First-principles data

TiSn2O4 (space group No. 135) by r2SCANh => calculated minimum direct band gap 1.91 eV, calculated fundamental gap including spin–orbit effects 1.86 eV, ρ 5.42 g/cm³, formation energy with respect to competing phases 38 meV/atom; vs experiment: band gap 1.5 eV (powder, surface photovoltage spectroscopy), optical gap 1.5 eV (roughly, the onset of the photovoltage, at an unstated temperature, by surface photovoltage spectroscopy, on a powder)
Li5Mn2Fe3O10 (space group P-1) by r2SCAN+U => ΔG(*OH) 1.08 eV, overpotential for the oxygen evolution reaction (OER) 0.74 V, Gibbs free energy change for converting adsorbed OH to adsorbed O 1.97 eV